Benchmark for cubic ZnS

### Static dielectric constant
| source | value | notes |
|---|---|---|
| experiment | 8.2 | cubic, single crystal, free (constant stress) |
| experiment | 8.9 | 300 K, oscillator fit to infrared reflectivity |
| DFT (LDA) | 8.75 | calculated |

### Shear modulus
| source | value | notes |
|---|---|---|
| experiment | 30.9 GPa | isotropic average of measured elastic constants |
| experiment | 31.5 GPa | 295 K, Voigt-Reuss-Hill average of measured elastic constants |
| experiment | 32.3 GPa | sphalerite, isotropic polycrystal average |
| experiment | 33 GPa | cubic, polycrystal, 293 K, isotropic average from single-crystal data |
| DFT (LDA) | 36.93 GPa | calculated |
| PET-MAD-S 1.6+D3(BJ) (machine-learned potential) | 34.41 GPa | calculated |
| PBEsol+D3(BJ) | 34.5 GPa | calculated |

### C11
| source | value | notes |
|---|---|---|
| experiment | 106.7 GPa | zincblende |
| experiment | 104 GPa | cubic, single crystal |
| experiment | 102 GPa | sphalerite, single crystal, 298 K |
| PBEsol+D3(BJ) | 111.8 GPa | calculated |
| PET-MAD-S 1.6+D3(BJ) (machine-learned potential) | 105.4 GPa | calculated |
| DFT (LDA) | 115.6 GPa | calculated |

### Bulk modulus
| source | value | notes |
|---|---|---|
| experiment | 77.1 GPa | sphalerite, 298 K, adiabatic, from single-crystal constants |
| experiment | 77 GPa | zincblende |
| experiment | 75 GPa | zincblende |
| experiment | 76 GPa | cubic ZnS type, mean cation polyhedral modulus, equals crystal's by symmetry |
| PBEsol+D3(BJ) | 84.46 GPa | calculated |
| PET-MAD-S 1.6+D3(BJ) (machine-learned potential) | 77.96 GPa | calculated |
| DFT (LDA) | 85.6 GPa | calculated |